First-principles data

## MgV5O12 in C2, -2% uniaxial strain along [100]
HSE06 results
volume: 13.5 Å³/atom

## Ba3Sc2Cr2As2O5 in I4/mmm, -2% biaxial strain in the (100) plane
PET-OMat-S (machine-learned potential) results
volume: 17.7 Å³/atom

## NbAg3 in Fm-3m
PBEsol results
volume: 16.8 Å³/atom

## HfSe3 in Cmcm
r2SCAN+D3(BJ) results
volume: 23.8 Å³/atom

## Pt2Ta3TiW2 in I4mm, No. 107
MACE-MPA-0 (machine-learned potential) results
volume: 16.6 Å³/atom

## ordered BaCd0.5Zn0.5OS in P3m1, No. 156
rVV10 results
volume: 23.2 Å³/atom

## Ni2In-type MnFeGe in P63/mmc, +2% uniaxial strain along [1-100]
PBEsol results
volume: 11.9 Å³/atom

## Ti3C2Si in P63/mmc, +3% biaxial strain in the (10-10) plane
HSEsol results
volume: 12.1 Å³/atom
measured: unstrained Ti3C2Si (P63/mmc): volume 11.89 Å³/atom (diffraction)

## barium zincate in P3121, No. 152
rigid-ion Morse (force field) results
volume: 17.1 Å³/atom
measured: volume 17.00 Å³/atom (diffraction)

## CuIr3Pt4 in P4/mmm, No. 123
MACE-MPA-0 (machine-learned potential) results
volume: 14.7 Å³/atom

## GeSi13 in Cm, +1.6% uniaxial strain along [010]
Tersoff (force field) results
volume: 20.4 Å³/atom

## MgHg4S4Te in I-4m2
MACE-MPA-0 (machine-learned potential) results
volume: 28.1 Å³/atom

## AlSbSe4 in P2/m, No. 10
rev-vdW-DF2 results
volume: 24.1 Å³/atom

## TlSe-type In0.5Ga0.5Te
vdW-DF-cx results
volume: 29.4 Å³/atom

## zinc metagermanate in R-3, No. 148
PBEsol results
volume: 10.1 Å³/atom

## Al2Co5Zr in R-3m, No. 166
MACE-MPA-0 (machine-learned potential) results
volume: 12.7 Å³/atom

## GeN8Si4Zr in I-4, No. 82
r2SCAN results
volume: 10.7 Å³/atom

## BiCoSbY6 in P-6, No. 174, +3% biaxial strain parallel to (10-10)
r2SCAN results
volume: 28.3 Å³/atom

## MgCdHgS3 in C222
PET-OMat-S (machine-learned potential) results
volume: 25.3 Å³/atom

## AsGa3In3NP4 in P1, No. 1, +0.75% biaxial strain parallel to (010)
r2SCAN+D4 results
volume: 21.4 Å³/atom

## Ge4PbSi10Sn in Amm2, No. 38, -0.75% biaxial strain parallel to (010)
r2SCAN results
volume: 22.3 Å³/atom

## CsKLiSb in P21/m, No. 11
mBEEF results
volume: 38.9 Å³/atom

## ordered Ni3Si0.5Ge0.5 in R-3m, No. 166, uniaxial strain ∥ [0001]: +1.5%
MACE-MPA-0 (machine-learned potential) results
volume: 11.2 Å³/atom

## tetragonal perovskite potassium niobate
WC results
volume: 12.8 Å³/atom
measured: volume 12.98 Å³/atom (diffraction)

## AgScInAl in Pmmm, -1.5% uniaxial strain along [010]
SCAN+rVV10 results
volume: 18.8 Å³/atom

## NbPt6Zn in Cmmm, No. 65
r2SCAN results
volume: 15.2 Å³/atom

## C2InPbSc4 in P-6m2, No. 187
PET-OMAD-S (machine-learned potential) results
volume: 18.3 Å³/atom

## nickel oxide in R-3m, No. 166, uniaxial strain ∥ [1-100]: +1.5%
r2SCAN results
volume: 9.1 Å³/atom
measured: unstrained NiO (Fm-3m): volume 9.11 Å³/atom (diffraction)

## As2AuGa3Se2 in P-4m2, No. 115
TM results
volume: 23.4 Å³/atom

## Nb2Ru in P-3m1, No. 164
HSE06 results
volume: 16.1 Å³/atom

## Ag5Cd4 in I4/mmm, No. 139
PBEsol results
volume: 18.0 Å³/atom

## AlLaSeTe in Pm, No. 6
PET-MAD-S 1.6 (machine-learned potential) results
volume: 27.9 Å³/atom